Simulation summary

Ba4La2Fe6O13 (Fmmm) was studied in PBE+U, where its V/N equals 15.9 Å³ per atom. Ba2Zn3As2O2 (I4/mmm, no. 139) (biaxial ε∥ = -1.5%, (100) plane) was studied in PBEsol, where its V/N equals 18.3 Å³ per atom. simple cubic Sb was studied in LDA, where its V/N equals 28.0 Å³ per atom. As measured, it has a volume of 31.55 Å³/atom (diffraction). Within rev-vdW-DF2, ordered W0.25Mo0.75Se0.5Te1.5 (Pm, no. 6) (biaxial ε∥ = -1%, (001) plane) is found to have a V/N of 23.9 Å³ per atom.